Calculated properties

Formula & Space group & System & Method & Remark & Result & experiment \\
\hline
CsPt2 & P6/mmm & (11-21) surface & PBE & - & vacuum work function 2.61 eV & - \\
TaMoN & P4/nmm & - & r²SCAN & - & net spin moment 0.00 Bohr magnetons per atom & - \\
Ga2NiCo & Fm-3m & - & r²SCAN & - & average volume per atom 11.9 A^3/atom & - \\
Pb2Na5Cl13 & P-1 & - & r2SCAN+rVV10 & - & net spin moment 0.00 Bohr magnetons per atom & - \\
ScCsF3 & R-3m & - & r2SCAN+rVV10 & - & density ρ 4.68 g/cc; energy of cohesion 4.93 eV/atom & - \\
MnP-type WP & Pnma & no spin & r²SCAN & - & average volume per atom 14.5 A^3/atom & WP (Pnma): volume = 14.39 Å³/atom (diffraction) \\
Ga2Ni4Sr6O17 & C2 & - & r2SCAN+U & - & net spin moment 0.00 Bohr magnetons per atom & - \\
Hf2Ga3Sb & Cmcm & - & r²SCAN & - & rigidity modulus 59 GPa; elastic modulus (E) 150 GPa & - \\
Cr2IBrCl2 & Pm & - & r2SCAN+rVV10 & - & maximum on-site magnetic moment 3.45 Bohr magnetons; saturation magnetization 0.00 T; energy advantage of parallel spin alignment over the best alternative arrangement -16.2 meV per magnetic atom & - \\
ZrN electrode on a HfO2/SiO2 gate dielectric (1.8 nm/0.7 nm) with oxygen, contact and second planes containing respectively 3 nitrogen, 4 hafnium and 2 carbon & - & - & drift-diffusion with the PBEsol barrier (HSE06 oxide band edges) & - & gate voltage at threshold -0.305 V & - \\
Co2MnGe & Fm-3m & (210) surface & RPBE & - & dissociative chemisorption energy of CH4 with fragments on neighbouring sites at the RPBE level -0.14 eV & - \\
cation-initiated AlGa2InAs4 on Ga3InAs4 under +0.8% strain & - & - & our DFT code (PBE) & positive if it keeps its carrier in the second material & CBO 0.260 eV & - \\
Si–5% Ge alloy with boron doping of 10^20.35 cm⁻³, grown at 900 °C under a hydrogen partial pressure of 10^−1 bar and post-annealed at 300 °C & - & - & VASP (PBEsol) & - & base-10 logarithm of the hole concentration per cm³ 20.35; dopant supersaturation 0.237 eV & - \\
ScW2B6 & P6/mmm & interstitial H & r²SCAN & - & single-atom hydrogen binding energy in the host -2.22 eV; volume change on inserting one H atom 3.9 Å³; change in total magnetization of the cell upon insertion of one H atom 0.00 Bohr magnetons & - \\
IrNi3Tb2 & R-3m & - & r²SCAN & - & density ρ 12.09 g/cc; E_hull (compound itself excluded from the hull) -8 meV atom⁻¹; electronic density of states at the Fermi level N(EF) 1.06 per eV per atom & - \\
LiAlO2 & P-3m1 & - & r²SCAN & - & density ρ 3.40 g/cc; E_hull (compound itself excluded from the hull) 28 meV atom⁻¹; energy of cohesion 5.65 eV/atom & LiAlO2 (γ, P41212): density = 2.55 g/cm³ \\
TaCoTe2 & P2_1/c & compare: structure & RPBE & - & V0 (RPBE) 30.98 A^3/atom; RPBE enthalpy of formation ΔHf at 0 K -0.316 eV/atom; maximum local magnetic moment (RPBE) 0.00 Bohr magnetons & volume = 22.21 Å³/atom (298 K, diffraction) \\
TcCuO4 & P-43m & - & r2SCAN+rVV10 & - & formation energy from the elements -1.27 eV/atom & - \\
Al in Ge(001) at +3% strain under Br at Δμ = −0.4 eV & - & - & our DFT code (LDA) & - & clearing chemical potential -0.785 eV; surface stress (mean) 0.0379 N/m; distance to the nearest phase transition 0.36 eV; segregation energy (E_segr) -0.242 eV & - \\
NaGaO2 & R-3m & - & HSE06 & - & computed bandgap energy 5.01 eV & - \\
ReWSiB & Cmcm & pair: Re W & PET-MAD, in a cluster expansion on structures that the potential relaxed and DFT didn't & or higher & complete disordering temperature (MLIP-based cluster expansion) 4000 K & - \\
InScF6 (001) & P2/c & against: InP & HSE06, with the vacuum from r2SCAN & - & ionization potential from the HSE06 hybrid functional 12.31 eV; E_vac − EC (HSE06) 4.43 eV & - \\
Cd2SnO4 & Pbam & - & r²SCAN & - & average volume per atom 12.7 A^3/atom & volume = 12.51 Å³/atom (diffraction) \\
Cu5Pd & F-43m & - & PBE & - & density ρ 9.09 g/cc; E_hull (compound itself excluded from the hull) 111 meV atom⁻¹; energy of cohesion 3.51 eV/atom; electronic density of states at the Fermi level N(EF) 0.44 per eV per atom & - \\
STF-type SiO2 (309 K, 1 bar) & - & 10% SF6/N2 feed gas & our DFT code (PBE-D4) & - & separation selectivity 1370 & - \\
BaSb2F12 & P-1 & - & r2SCAN+rVV10 & - & formation energy from the elements -2.94 eV/atom & - \\
ZnRu3Ba2P4 & P4/nmm & temperature: 1600 & PET-MAD & - & difference between the highest and lowest coefficients of linear thermal expansion along the lattice axes over 300–1600 K, from molecular dynamics with a universal machine-learning interatomic potential 1.2 ppm/K & - \\
BaSr2SiO5 & I4/mcm & - & r²SCAN & - & formation energy from the elements -3.22 eV/atom & - \\
full-Heusler TiRu2Ge & - & - & r²SCAN & - & net spin moment 0.00 Bohr magnetons per atom & - \\
LaIr & P4/mmm & (110) surface & r2SCAN+rVV10 & - & surface energy γ 1.18 J/m2 & - \\
Ag2BaS2 & I4_1/amd & - & HSE06 & - & computed lowest direct bandgap 3.20 eV & - \\
LiY2Ru & Fm-3m & (210) surface & r2SCAN+rVV10 & - & surface energy γ 1.28 J/m2 & - \\